Simulation summary

PBEsol+DMFT run on Be5Fe (space group #216) finished: calculated band-gap energy = 0.00 eV
hybrid DFT (HSE06) run on SnMn4Se2Te3 (space group I-4m2) finished: calculated band-gap energy = 0.96 eV
MS1 run on Nb (space group Im-3m) finished: calculated band-gap energy = 0.00 eV; vs measured: band gap = 0 eV (a metal, no gap)
DFT (r2SCAN) run on LiAlSe2 (space group #39) finished: calculated band-gap energy = 2.20 eV; vs measured: LiAlSe2 (Pna21): band gap = 3.6 eV (powder, optical band gap)
GW (G0W0@HSE06) run on SnWO5 (space group #5), +2% uniaxial strain parallel to [010] finished: calculated band-gap energy = 4.40 eV
HSE03 run on Cs2Hg2Te3 (space group #12) finished: calculated band-gap energy = 0.70 eV
WC run on K8NaLi3As4 (space group #44), fixed K8NaLi3P4 cell finished: calculated band-gap energy = 0.49 eV
PBE0 run on In4Al2NAs5 (space group P3m1) (remark: doubtful: the run may have ended in a false, metastable or unconverged electronic or spin state) finished: calculated band-gap energy = 0.52 eV